CsMgSbBr6 (space group P312), pressurized to 3 GPa / r2SCAN meta-GGA / calculated band gap 2.86 eV
lanthanum lutetium oxide (LaLuO3) (space group P63/mmc), at the lattice parameters of LaScO3 / r2SCAN+rVV10 / calculated band gap 3.57 eV [observed: LaLuO3 (Pnma): optical gap = 5.6 eV (at an unstated temperature, on a single crystal)]
Cd3Hg2S4Te (space group Imm2), ε_biax = +3% in the (100) plane / HISS+SOC / calculated band gap 0.65 eV
Mg6SO3Se2 (space group P1), +3% biaxial strain in the (100) plane, other dimensions held / DD-RSH-CAM / calculated band gap 3.37 eV
RbCaH2F (space group P4/mmm), ε_[100] = -0.8%, uniaxial / HSE06 hybrid DFT / calculated band gap 4.24 eV
PbCaF4 (space group P4/mmm) / LDA (VWN) / calculated band gap 4.26 eV
La4CuIn3 (space group Pmm2), ε_[010] = +1%, uniaxial / vdW-DF3-opt1 / calculated band gap 0.00 eV
PbCd4Se5 (space group Imm2), +3.6% shear strain between [100] and [010] / r2SCAN meta-GGA / calculated band gap 1.58 eV
CuSiPS (space group R3m) / mBJ+SOC / calculated band gap 0.53 eV
MgTaI4 (space group R-3m) / HSE06+D3(BJ) (remark: doubtful: a missing or small moment may come from starting with too little spin, or none) / calculated band gap 0.00 eV
CaLiAl (space group P-62m), at the lattice parameters of CaMgAl / HSEsol / calculated band gap 0.00 eV
TiPt2Al (space group Fm-3m), at the lattice parameters of TiCu2Al / HSE06 hybrid DFT / calculated band gap 0.00 eV
InZnAs2 (space group P2/m), at the lattice parameters of InAuAs2 / HSE06 hybrid DFT / calculated band gap 0.00 eV
In2AlAs3 (space group Cm) / HSE12s / calculated band gap 0.00 eV
BeZn4Se2Te3 (space group Cm) / DFT (PBEsol) / calculated band gap 1.16 eV
Se5S3 (space group P1), pressurized to 4 GPa / TASK / calculated band gap 1.69 eV
KNa3TiS4 (space group P-43m) / HSE06 hybrid DFT / calculated band gap 3.81 eV
Zr4Ag3In (space group P4/mmm) / HSE06 hybrid DFT / calculated band gap 0.00 eV
rhombohedral aluminum carbide, +1.12% shear deformation between [1-100] and [0001] / DFT-LDA / calculated band gap 1.28 eV [observed: unstrained Al4C3 (R-3m): band gap = 3.0 eV (approximate value)]
MgCd7SSe7 (space group P3m1) / DD-PBE0 / calculated band gap 1.79 eV
GeSSe (space group P-3m1) / LDA (VWN) / calculated band gap 0.00 eV
delafossite YCuO2 (space group R-3m), +2% biaxial strain in the (11-20) plane / DFT (PBEsol) / calculated band gap 2.57 eV [observed: unstrained YCuO2 (phase not stated): optical gap = 3.5 eV]
indium monosulfide (InS) (space group Pnnm) / B1WC / calculated band gap 2.24 eV [observed: band gap = 2.11 eV (orthorhombic, single crystal, 10 K, optical absorption)]
Bi2Ti4O11 (space group C2/m), -1% uniaxial strain along [010] / HSE06 hybrid DFT / calculated band gap 3.60 eV [observed: unstrained Bi2Ti4O11 (monoclinic, C2/c): optical gap = 3.24 eV (powder, UV-Vis diffuse reflectance)]
wurtzite indium arsenide / HSE06 hybrid DFT / calculated band gap 0.45 eV [observed: InAs (wurtzite, P63mc): band gap = 0.48 eV (nanostructure, 10 K, polarized photocurrent spectroscopy)]
In4GaP3Sb2 (space group R3m), +1.6% biaxial strain parallel to (11-20), zero out-of-plane strain / DFT (PBEsol) / calculated band gap 0.00 eV
Ta2AlC MAX phase (space group P63/mmc) / HSE06 hybrid DFT / calculated band gap 0.00 eV [observed: band gap = 0 eV (211 MAX phase, a metal, no gap)]
yttrium nickelate (YNiO3) (space group R-3c) / MS1 / calculated band gap 0.00 eV
CdRhNiIn (space group F-43m) / PBEsol+DMFT / calculated band gap 0.00 eV
Ba2TiTaO6 (space group P4/mmm) / rMS-RPBEl / calculated band gap 0.00 eV
K2Rb2SeTe (space group R3m) / mBEEF / calculated band gap 2.55 eV
SnSi9 (space group I-4), on the lattice of GeSi9 / B1WC / calculated band gap 1.19 eV